Calculated properties

r2SCAN+rVV10 gives WMoO6 (Pmn21) a lattice constant a of 3.720 Å, a lattice constant b of 13.75 Å, a lattice constant c of 3.833 Å, a density of 6.364 g/cm³, a mean distance to the nearest neighbour of 1.776 Å and a mean spacing of the layers of 6.877 Å.

DFT (PBE) gives a neutral tin self-interstitial (Sn_i) in vacancy-ordered double perovskite Cl6Cs2Sn (Fm-3m) (36-atom simulation cell) (remark: doubtful: the moment doesn't fit the electron count, so bands are partly filled on this k-mesh) a net spin moment of the cell of 1 μB and a largest spin moment on one atom of 0.102 μB.

DFT-LDA gives AsF2H8P (Cm) (remark: doubtful: it includes the strain energy of another functional's geometry) an energy of formation of -0.59 eV per atom.

DFT (PBEsol) predicts that the cerium cobalt silicide CeCo2Si2 (I4/mmm) has a lattice constant a of 3.881 Å and a lattice constant c of 9.727 Å. When CeCo2Si2 (I4/mmm) is measured, a = 3.96, c = 9.78 Å (diffraction).

DFT (PBE) gives the (0001) surface of hcp Zn (P63/mmc) (12.0 Å film) a work function of 4.05 eV. As measured, it has a work function of 4.26 eV ((0001) face, photoelectric).

rev-vdW-DF2 predicts that a two-dimensional (2D) nanosheet of Sc2Se2Te (R3m) (thickness of 2 layers) has a calculated band gap of 0.32 eV.

r2SCAN meta-GGA predicts that neutral antisite silver on the lead sublattice (AgPb) in silver lead oxide Ag5Pb2O6 (P-31m) (26-atom simulation cell) has a density of states within about 0.4 eV of the Fermi level of 0.145 states/eV per atom.

DFT (PBE) gives the sodium bromide NaBr (R-3m) (with +1.5% equibiaxial strain applied parallel to (111)) a lattice constant a of 4.322 Å and a lattice constant c of 10.35 Å.

DFT (PBE) predicts that AlGaPSb(11-20) surface (P3m1) (4.1 Å thick film) (remark: doubtful: it includes the strain energy of another functional's geometry) has a surface energy of 0.41 J/m².

DFT (PBE) gives AlB2-type B2Mg(11-20) surface (7.7 Å thick film) a mean distance to the nearest neighbour of 1.929 Å, a distance between the film's outermost nuclei of 6.413 Å and a shortest distance between two atoms of 1.582 Å.

DFT-LDA gives the tin oxide SnO2 (P63/mmc) a volume of 27.2 Å³ per atom. As measured, SnO2 (P42/mnm) has a volume of 11.92 Å³/atom (diffraction).

DFT (PBE) predicts that a neutral O vacancy (site 1 of 2) in ScGa2AlO6 (R3) (40-atom cell) has a mean outward shift of the defect site's first shell of neighbours of -0.064 Å and a largest shift of a host atom of 0.584 Å.

r2SCAN meta-GGA predicts that a neutral nitrogen-site vacancy (v_N) in vanadium tungsten nitride VWN2 (Imm2) (32-atom simulation cell) has a mean outward shift of the defect site's first shell of neighbours of -0.005 Å and a largest shift of a host atom of 0.033 Å.

DFT-LDA gives arsenic substituting for sulfur (AsS) (next to 3 Sn) in S2SnTe2Ti (P3m1) (1 in every 8 substituted) (remark: doubtful) a density of states within about 0.4 eV of the Fermi level of 0.403 states/eV per atom.

DFT (PBEsol) predicts that Pt has a density of states within about 0.4 eV of the Fermi level of 1.494 states/eV per atom, a Drude plasma energy (mean over directions) of 8.875 eV and a resistivity times mean free path, ρλ (mean over directions) of 3.455 10⁻¹⁶ Ω m². As measured, it has a plasma energy of 5.1 eV.

MACE-MPA-0 (machine-learned potential) gives the gallium aluminum indium oxide GaAl2InO6 (Pm) a bulk modulus of 184 GPa.

SevenNet-l3i5+D3(BJ) (machine-learned potential) predicts that the calcium hafnium tin oxide Ca4HfSn3O12 (P-1) has a volume of 12.6 Å³ per atom.

DFT (PBEsol) predicts that intermetallic CoPtNi(11-20) surface (P3m1) (6.5 Å thick film) has a mean distance to the nearest neighbour of 2.398 Å, a distance between the film's outermost nuclei of 5.303 Å and a shortest distance between two atoms of 2.316 Å.

DFT (PBE) gives platinum substituting for gold (PtAu) in intermetallic Mg5Au (R32) (1 in every 4 substituted) (remark: doubtful: it includes the strain energy of another functional's geometry) a substitution energy of -0.50 eV.

HSE06 hybrid DFT predicts that a sheet of 3R-MoS2 (R3m) (2 layers) has a calculated band gap of 1.75 eV.

DFT (PBE) gives intermetallic Li4Cu2AgAl (R-3m) (remark: doubtful: it includes the strain energy of another functional's geometry) an energy of formation of -0.08 eV per atom.

DFT-LDA gives lead substituting for aluminum (PbAl) in AlBN2 (P3m1) (1 in every 9 substituted) a net spin moment of the cell of 0.994 μB and a largest spin moment on one atom of 0.145 μB.

r2SCAN meta-GGA gives Au(111) surface (21.2 Å thick film) a work function of 5.17 eV. Experiment gives it a work function of 5.26 eV (fcc, single crystal, (111) face).

GW (G₀W₀@PBEsol) gives the sodium lithium hydride NaLiH2 (P4/mmm) a calculated band gap of 5.64 eV.